* InHf3N4 (space group No. 221): WC density of states within about 0.2 eV of the Fermi level 0.278 states/eV per atom
* SrRuO3 (SRO) (space group No. 140), under biaxial strain of -1.5% in the (001) plane: DFT (PBEsol) density of states within about 0.2 eV of the Fermi level 0.551 states/eV per atom, spin polarisation near the Fermi level -14.46 %, largest spin moment on one atom 1.074 μB, energy relative to the unstrained cell 5.610 meV/atom, mean in-plane stress, positive in tension -4.614 GPa; vs expt.: unstrained SrRuO3 (perovskite, Pnma): ordered moment = 1.4 μB (for Ru, neutron diffraction)
* InBPAs (space group No. 25): SCAN (remark: doubtful) density of states within about 0.2 eV of the Fermi level 0.039 states/eV per atom
* Cd2SSe (space group No. 129): vdW-DF (remark: doubtful) density of states within about 0.2 eV of the Fermi level 0.080 states/eV per atom
* Cr2NbSi6 (space group No. 21), under biaxial strain of +1% in the (001) plane: DFT (PBEsol) density of states within about 0.2 eV of the Fermi level 0.425 states/eV per atom, energy relative to the unstrained cell 3.168 meV/atom, mean in-plane stress, positive in tension 3.943 GPa
* ReSTe (space group No. 186): DFT (r2SCAN) density of states within about 0.2 eV of the Fermi level 0.742 states/eV per atom
* HfCrN2 (space group P4/mmm), on the lattice of TiCrN2: DFT (r2SCAN) density of states within about 0.2 eV of the Fermi level 0.252 states/eV per atom, mean Fermi velocity 7.445 10⁵ m/s, spin polarisation near the Fermi level -6.74 %, largest spin moment on one atom 2.526 μB
* Ca2InN (space group Cmcm): DFT (PBE) density of states within about 0.2 eV of the Fermi level 0.304 states/eV per atom
* Ba3P (space group No. 193): r2SCAN+SOC density of states within about 0.2 eV of the Fermi level 0.927 states/eV per atom
* A15 niobium-tin: LAK density of states within about 0.2 eV of the Fermi level 1.377 states/eV per atom
* antiperovskite AlGd3C, under biaxial strain of -0.5% in the (001) plane: DFT (PBE) density of states within about 0.2 eV of the Fermi level 0.477 states/eV per atom, spin polarisation near the Fermi level -13.03 %, largest spin moment on one atom 6.823 μB, energy relative to the unstrained cell 0.702 meV/atom, mean in-plane stress, positive in tension -0.824 GPa
* NiSrOTe (space group No. 63): PBE+U density of states within about 0.2 eV of the Fermi level 0.295 states/eV per atom
* C15 Zn2Hf: DFT (r2SCAN) density of states within about 0.2 eV of the Fermi level 1.086 states/eV per atom
* Ti4HfC2N3 (space group No. 160), under biaxial strain of +1% in the (0001) plane: DFT (r2SCAN) density of states within about 0.2 eV of the Fermi level 0.282 states/eV per atom, energy relative to the unstrained cell 3.661 meV/atom, mean in-plane stress, positive in tension 5.895 GPa
* MoZrTi2Si4 (space group No. 25): DFT (r2SCAN) density of states within about 0.2 eV of the Fermi level 0.577 states/eV per atom
* L12 FeNi3 (space group Pm-3m): DFT (r2SCAN) density of states within about 0.2 eV of the Fermi level 0.602 states/eV per atom, mean Fermi velocity 3.836 10⁵ m/s, spin polarisation near the Fermi level -58.76 %, shear modulus (Hill average) 104.2 GPa, Young's modulus (Hill average) 268.4 GPa, elastic constant C11 298.4 GPa; vs expt.: C11 = 250.8 GPa (rectangular parallelepiped resonance)
* Co2Zr (space group No. 227): DFT (PBEsol) density of states within about 0.2 eV of the Fermi level 1.234 states/eV per atom, shear modulus (Hill average) 100.3 GPa, Young's modulus (Hill average) 259.2 GPa, elastic constant C11 315.8 GPa, elastic constant C12 154.5 GPa, elastic constant C44 116.0 GPa; vs expt.: C11 = 233 GPa
* murashkoite (iron monophosphide): PBE+D2 (remark: doubtful) density of states within about 0.2 eV of the Fermi level 0.243 states/eV per atom
* Cr3AlB4 (space group Pmmm), +1.5% uniaxial strain along [010]: DFT (PBE) density of states within about 0.2 eV of the Fermi level 0.472 states/eV per atom
* Fe (iron) (space group No. 225): WC density of states within about 0.2 eV of the Fermi level 1.609 states/eV per atom, mean Fermi velocity 3.787 10⁵ m/s
* RuCoGeSi (space group No. 31): DFT (r2SCAN) density of states within about 0.2 eV of the Fermi level 0.454 states/eV per atom, spin polarisation near the Fermi level -59.38 %, largest spin moment on one atom 0.989 μB
* AlCuNb2 (space group No. 47), under biaxial strain of -0.5% in the (001) plane: DFT-LDA density of states within about 0.2 eV of the Fermi level 0.647 states/eV per atom
* NbGeCSi (space group P3m1): DFT (PBEsol) density of states within about 0.2 eV of the Fermi level 0.345 states/eV per atom, mean Fermi velocity 5.871 10⁵ m/s
* L10 GaTi, under biaxial strain of +2.4% in the (001) plane: DFT (PBEsol) density of states within about 0.2 eV of the Fermi level 0.753 states/eV per atom, mean Fermi velocity 4.095 10⁵ m/s, energy relative to the unstrained cell 9.607 meV/atom